Calculated properties

crystal, symmetry, system, functional, remark, result, measured
triclinic bismuth niobate, -, "Fe-for-Bi substitution (7-fold site), substitution level 1/4", hybrid DFT (HSE06), -, calculated widest gap near the Fermi level 3.264 eV; calculated gap between filled and empty levels 3.264 eV; net spin moment of the cell 5 μB; largest spin moment on one atom 4.081 μB, "BiNbO4 (P-1): optical gap 3.36 eV (at an unstated temperature, by diffuse reflectance, on a polycrystal)"
AlHf₄N₂Zn(11-20) surface, #187, 8.0 Å thin film, AM05, -, density of states within about 0.2 eV of the Fermi level 0.578 states/eV per atom, -
MgPd₇Te₂, #139, "neutral Pd self-interstitial, relative to the pure elements, supercell of 30 atoms", optB88-vdW, doubtful: it includes the strain energy of another functional's geometry, defect formation energy 0.66 eV, -
TiPt4, -, "(001) film, about 14 Å thick (on the ordered crystal's own axes), with Au for the outermost Pt", HISS+SOC, -, density of states within about 0.2 eV of the Fermi level 0.554 states/eV per atom, -
Mo₂N₃, #8, "neutral Mo vacancy defect (site 1 of 3), N-rich limit, 30-atom supercell", r2SCAN+D3(BJ)-ATM, doubtful: it includes the strain energy of another functional's geometry, defect formation energy 5.34 eV, -
Al₁₀Co₂NbTi, #139, -, r2SCAN-L, doubtful: it includes the strain energy of another functional's geometry, energy of mixing from NbCoAl5 and TiCoAl5 in the P4/mmm structure -2.024 meV/atom, -
GePdSe₃, #12, "I-for-Se substitution (site 1 of 3), substitution level 1/18", mBEEF, doubtful: it includes the strain energy of another functional's geometry, substitution energy 1.27 eV, -
CoFe₃Ge₆Mn₆, #149, -, MACE-MPA-0 (machine-learned potential), -, transverse speed of sound in a polycrystal 2.747 km/s; elastic Debye temperature 384.5 K, -
SrPdAgSi2, I-4m2, -, HISS, -, density of states within about 0.4 eV of the Fermi level 0.330 states/eV per atom, -
CrAl7, Fm-3m, "neutral Al vacancy (next to 10 Al and 2 Cr), 32-atom cell", revTPSS, doubtful, net spin moment of the cell 12.62 μB, -
Tb3Y2Ru2O12, C2/m, -, SevenNet-l3i5 (machine-learned potential), -, energy of formation -2.70 eV/atom, -
Cd₅SSe₃Te, #160, -, PET-MAD-S 1.6 (machine-learned potential), -, volume 29.3 Å³/atom, -
CsKO, #12, -, DFT-PBEsol, -, shear modulus (Hill average) 3.46 GPa; Young's modulus (Hill average) 8.57 GPa; Poisson's ratio (Hill average) 0.240; longitudinal speed of sound in a polycrystal 1.733 km/s; transverse speed of sound in a polycrystal 1.014 km/s, -
CaLa₄Zn₅(110) surface, #123, 10.4 Å thin film, r2SCAN+rVV10, -, surface energy 0.94 J/m2, -
TaSe2, P-6m2, "Ge substituting for Se (site 1 of 4), 1 in 24", PET-MAD-S 1.6 (machine-learned potential), doubtful: it includes the strain energy of another functional's geometry, substitution energy 2.74 eV, -
Mo4Cr9, R-3m, -, r2SCAN+rVV10, -, energy of formation 0.31 eV/atom, -
GeRu₂SiY, #107, -, DFT-PBEsol, -, calculated band gap 0.00 eV, -
La4PdSn3, Pmm2, "neutral Sn vacancy (site 3 of 3), 32-atom cell, from the pure elements", hybrid DFT (HSE06), doubtful: it includes the strain energy of another functional's geometry, defect formation energy 2.23 eV, -
Cu₅NiPt, #1, -, DFT-PBEsol, -, volume 11.8 Å³/atom, -
Ba₄BiOP(100) surface, #107, 7.7 Å thin film, DFT-PBEsol, -, calculated band gap 0.00 eV, -
Ca5ZnO6, C2/m, -, DFT (LDA), doubtful: it includes the strain energy of another functional's geometry, energy of formation -2.93 eV/atom, -
4H-silver, -, -, HISS, -, density of states within about 0.4 eV of the Fermi level 0.231 states/eV per atom, -
H₆K₂Mn(110) surface, #225, 5.7 Å thin film, DFT (r2SCAN), -, surface energy 0.22 J/m2, -
Co₃Cr, #221, -, vdW-DF2, -, density of states within about 0.4 eV of the Fermi level 1.795 states/eV per atom; largest spin moment on one atom 0.000 μB, -